Computed values

[rMS-RPBEl] InAlPAs [Pmm2], -1.5% [001] uniaxial strain: volume = 24.6 Å³/atom
[r2SCAN] Te5Se3O18 [R3] (remark: doubtful: it includes the strain energy of another functional's geometry): energy of mixing from Te4O9 and Se4O9 in the R-3 structure = -31.34 meV/atom
[PET-OMAD-S+D3(BJ) (machine-learned potential)] 4H-SiC [P63mc], +0.8% [11-20] uniaxial strain: volume = 10.2 Å³/atom; vs measured: unstrained SiC (R3m): volume = 10.33 Å³/atom (diffraction)
[CHGNet 0.3.0 (machine-learned potential)] Co2HfSi2 [I4/mmm]: lowest optical phonon at the zone centre (negative if imaginary) = 46.10 cm⁻¹
[optB88-vdW] Sn3Se4TeS [Cm] (remark: doubtful: the gap is so narrow that the bands may be inverted): hole mass (harmonic mean over directions) = 0.683 m_e
[MACE-MPA-0 (machine-learned potential)] BaCe2Se3 [P-3m1] (remark: without LO-TO splitting): top optical phonon = 161 cm-1
[HSE06] Sr3CaN4H2 [P1]: volume = 17.1 Å³/atom
[PBEsol] Pb4MgS3Se2 [I4mm]: energy of formation = -0.67 eV/atom